DFT results

brownmillerite Al₂Ca₂O₅, substitutional Sr on the Ca site (Sr_Ca), 1 in every 8 substituted by SCAN+rVV10 → theoretical maximum gap around the Fermi energy 4.114 eV, theoretical E_LUMO − E_HOMO 4.114 eV
2H-Ge, substitutional C atom (C_Ge), 1 in every 48 substituted by HSE06 → theoretical maximum gap around the Fermi energy 0.252 eV, theoretical E_LUMO − E_HOMO 0.252 eV
NaYSSe in R3m, I substituting for Se, 1 in 7 by HSE06 → theoretical maximum gap around the Fermi energy 2.900 eV, theoretical E_LUMO − E_HOMO 0.000 eV
cadmoselite (CdSe), substitutional Zn on the Cd site (Zn_Cd), x_Zn = 4.17% by PBEsol → theoretical maximum gap around the Fermi energy 0.556 eV, theoretical E_LUMO − E_HOMO 0.556 eV [observed: undoped CdSe (P63mc): band gap = 1.7 eV (300 K)]
Cs2Mn3Te4 in Ibam, neutral Cs vacancy, 36-atom cell by LC-ωPBE (remark: not the ground state; doubtful: the k-mesh, or the interpolation on it, may be too coarse) → theoretical maximum gap around the Fermi energy 3.284 eV
Zn2In2S5, neutral In vacancy (4-fold site) in a sheet, 36-atom cell by PBEsol (remark: doubtful: the moment doesn't fit the electron count, so bands are partly filled on this k-mesh) → theoretical maximum gap around the Fermi energy 1.681 eV, theoretical E_LUMO − E_HOMO 0.000 eV
Zn₃HgCd₂Te₆ in Pm, monoclinic, neutral Te vacancy (V_Te) (site 2 of 6), 24 atoms per supercell by HSE06 → theoretical maximum gap around the Fermi energy 1.633 eV, theoretical E_LUMO − E_HOMO 1.633 eV
Hf₂InCuO₆ in R3, rhombohedral by HSE06+D3(BJ) → theoretical maximum gap around the Fermi energy 2.909 eV, theoretical E_LUMO − E_HOMO 2.909 eV
Zn2SiO4-V in Imma, Ge substituting for Si, 1 in 4 by HSE06 → theoretical maximum gap around the Fermi energy 3.808 eV, theoretical E_LUMO − E_HOMO 3.808 eV [observed: undoped Zn2SiO4 (willemite, R-3): band gap = 5.4 eV]
InCu₂TlCl₆ in R3̄, rhombohedral, substitutional Ge on the In site (Ge_In), 1 in every 4 substituted by WC → theoretical maximum gap around the Fermi energy 1.085 eV, theoretical E_LUMO − E_HOMO 0.000 eV
Cu₂Rb₃CsAs₂ in Pm, monoclinic by TPSSh → theoretical maximum gap around the Fermi energy 1.544 eV, theoretical E_LUMO − E_HOMO 1.544 eV
K₃OBr in Pm3̄m, cubic, substitutional S on the O site (S_O), x_S = 25% by r²SCAN → theoretical maximum gap around the Fermi energy 1.537 eV, theoretical E_LUMO − E_HOMO 1.537 eV
HgCd₄MgTe₆ in Cm, monoclinic, neutral Te vacancy (V_Te) (site 6 of 6), 36 atoms per supercell by r²SCAN → theoretical maximum gap around the Fermi energy 1.441 eV, theoretical E_LUMO − E_HOMO 1.441 eV
SnGa₂In₂O₈ in C2/m, monoclinic by PBEsol → theoretical maximum gap around the Fermi energy 1.562 eV, theoretical E_LUMO − E_HOMO 1.562 eV
tetragonal VLaO₄ in I4₁/amd, tetragonal, substitutional Hf on the La site (Hf_La), 1 in every 8 substituted by PBEsol → theoretical maximum gap around the Fermi energy 2.956 eV, theoretical E_LUMO − E_HOMO 0.000 eV [observed: undoped VLaO4 (monoclinic monazite, P21/c): band gap = 3.5 eV (powder)]
H₆CoN₂Cl₂ in Imma, orthorhombic by PBEsol → theoretical maximum gap around the Fermi energy 0.301 eV, theoretical E_LUMO − E_HOMO 0.301 eV